Q: What does HSE06 give for Hf1 O8 Ti1 Zr2 in Pm?
A: The calculated E$_g$ (direct) is 3.978 eV.

Task: estimate the MACE-MPA-0+D3(BJ) (machine-learned potential) result for rhombohedral BiAlO$_3$ in R3c.
Answer: formation energy -2.34 eV/atom

Task: estimate the BLYP result for Ge1 O6 Si2 in C222 (+1.6% biaxial strain in the (001) plane, other dimensions held).
Answer: effective mass of electrons 1.41 m_e

Task: estimate the TPSS result for tetragonal lead titanate in P4mm (-3.6% biaxial strain in the (001) plane).
Answer: average volume per atom 13.0 Å³ per atom
Experimentally, unstrained PbTiO3 (P4mm) has a volume of 12.62 Å³/atom (298 K, diffraction).

Task: estimate the PBEsol result for nickeline (nickel arsenide) (at 5 GPa).
Answer: average volume per atom 13.6 Å³ per atom
Measurements on NiAs (P63/mmc) at ambient pressure find a volume of 14.07 Å³/atom (diffraction).

Task: estimate the rev-vdW-DF2 result for Al8 S3 Se3 Te2 in Cm.
Answer: formation energy -0.71 eV/atom

Task: estimate the PBEsol result for Mo1 Si4 Ti1 in Amm2 (-1.6% uniaxial strain along [100]).
Answer: maximum first-shell Si–neighbour separation r$_{max}$ 2.805 Å and average transverse strain 0.772 %

Q: What does PBE give for Li2 Nb1 O6 Ta1 in R$\bar{3}$ (+4.5% uniaxial strain along [0001])?
A: The strain energy per atom is 14.54 meV per atom and the σ$_{uniaxial}$ (tensile > 0) is 9.993 GPa.

Task: estimate the LDA result for V1 Zn3 in Pm$\bar{3}$m (-1.5% biaxial strain in the (001) plane).
Answer: DOS within ~0.2 eV of E$_F$ 0.444 states/eV per atom, avg. Fermi velocity v$_F$ 3.854 10⁵ m/s, strain energy per atom 4.349 meV per atom and average in-plane normal stress (+ tensile, − compressive) -3.751 GPa

Q: What does vdW-DF-C09 give for BiVO$_4$ (bismuth vanadate) in P$\bar{4}$m2 (on the lattice of BiNbO4)?
A: The DOS within ~0.2 eV of E$_F$ is 0.461 states/eV per atom, the spin polarisation near the Fermi level is 40.46 % and the largest local magnetic moment (spin contribution) is 0.354 μB.

Q: What does RPBE give for Cu$_2$FeSnS$_4$ (CFTS) in I$\bar{4}$2m (+4.5% uniaxial strain along [110])?
A: The net magnetization is 0.49 μB per atom.

Task: estimate the LAK result for ordered Hf$_{0.4}$Zr$_{0.6}$O$_2$ in R$\bar{3}$m (-3% uniaxial strain along [0001]).
Answer: direction-averaged hole mass m$_h$ (harmonic mean) 0.726 m_e

Task: estimate the PET-OMat-S+D3(BJ) (machine-learned potential) result for ordered In$_{0.8}$Al$_{0.2}$P in R3m (+1% uniaxial strain along [0001]).
Answer: strain energy per atom 0.852 meV per atom and σ$_{uniaxial}$ (tensile > 0) 1.141 GPa

Task: estimate the GW (G0W0@PBE) result for KNbO3 in P4mm.
Answer: calculated energy gap 2.84 eV

Q: What does PBEsol give for Cr1 N2 Nb1 in Imma?
A: The formation energy is -0.83 eV/atom.

Task: estimate the PBEsol0 result for cubic gallium nitride.
Answer: calculated E$_g$ (direct) 3.330 eV
Experiment gives it a band gap of 3.24 eV (zincblende, 300 K, direct).

Q: What does PBE give for TaNbO5 in Pmc21 (+0.75% uniaxial strain along [010]) (remark: doubtful)?
A: The direction-averaged hole mass m$_h$ (harmonic mean) is 5.334 m_e.

Task: estimate the PBE+D3(BJ) result for Mo2 Re1 S8 W1 in P3m1 (+2.25% biaxial strain in the (0001) plane).
Answer: DOS within ~0.4 eV of E$_F$ 0.267 states/eV per atom, spin polarisation near the Fermi level 17.20 %, largest local magnetic moment (spin contribution) 0.381 μB, strain energy per atom 9.638 meV per atom and average in-plane normal stress (+ tensile, − compressive) 4.337 GPa

Task: estimate the r²SCAN result for PtCu2Al3 in Fmm2 (at 1.5 GPa).
Answer: average volume per atom 13.9 Å³ per atom

Task: estimate the PBE result for ordered Ta$_{0.5}$Nb$_{0.5}$N in Pmm2.
Answer: average volume per atom 10.9 Å³ per atom

Task: estimate the PBE result for ordered GaAs$_{0.6}$Sb$_{0.4}$ in R3m (+3.6% biaxial strain in the (11-20) plane) (remark: doubtful: the gap is so narrow that the bands may be crossed or inverted).
Answer: calculated E$_g$ (direct) 0.171 eV
When GaAs0.6Sb0.4 (alloy, F-43m) is measured, the band gap is 0.95 eV (298 K, E0 transition; flash-evaporated films and bulk samples, optical measurement).

Q: What does r²SCAN give for Hg4SSe3 in Pm (remark: doubtful: it includes the strain energy of another functional's geometry)?
A: The formation energy is -0.27 eV/atom.

Task: estimate the HSEsol result for a freestanding sheet of InI (indium(I) iodide).
Answer: valence band maximum below the vacuum level 5.10 eV

Task: estimate the GLLB-SC result for O5 Sb1 Ta1 in I4mm.
Answer: calculated energy gap 3.78 eV

Task: estimate the PBEsol result for Co2 O6 Sr1 Zr1 in P4/mmm (at 12 GPa).
Answer: lattice parameter a 3.591 Å, lattice parameter c 7.397 Å, density ρ 6.837 g cm⁻³, avg. NN distance r$_{NN}$ 1.955 Å, minimum first-shell coordination distance d$_{min}$ of O 1.826 Å and maximum first-shell O–neighbour separation r$_{max}$ 1.857 Å

Task: estimate the PET-OMAD-S (machine-learned potential) result for Ag1 Zr2 in I4/mmm (at 6 GPa).
Answer: average volume per atom 19.2 Å³ per atom
Experiment gives Ag1 Zr2 (I4/mmm) at ambient pressure a volume of 21.08 Å³/atom (diffraction).

Task: estimate the PET-OMat-S (machine-learned potential) result for As2 Ga2 In1 Sb1 in Cm.
Answer: polycrystalline shear modulus in the Voigt-Reuss-Hill approximation 29.49 GPa and VRH Young's modulus 73.89 GPa

Task: estimate the r²SCAN+rVV10 result for Sb (antimony) in Fm$\bar{3}$m.
Answer: average volume per atom 26.8 Å³ per atom
When it is measured, the volume is 24.49 Å³/atom (diffraction).

Q: What does PBE give for Al2 Ba1 O6 Sn1 in R3?
A: The formation energy is -2.36 eV/atom.

Task: estimate the PBE result for ZnSiN$_2$ (zinc silicon nitride) in P3m1 (remark: doubtful).
Answer: ⟨ε$_∞$⟩ 6.200 and orientationally averaged refractive index in the long-wavelength limit 2.490
Experiment gives ZnSiN2 (Pna21) a refractive index of 2.205 (film, at 676.4 nm, along c, TE max guided mode, assumed to be n_z).

Q: What does PBE give for Hf2 O8 Ti1 V1 in C2/m (remark: doubtful)?
A: The DOS within ~0.4 eV of E$_F$ is 0.245 states/eV per atom and the spin polarisation near the Fermi level is 97.90 %.

Task: estimate the PW91 result for Pt6Au5Zn in P-6m2 (-1.6% biaxial strain in the (10-10) plane).
Answer: DOS within ~0.4 eV of E$_F$ 0.515 states/eV per atom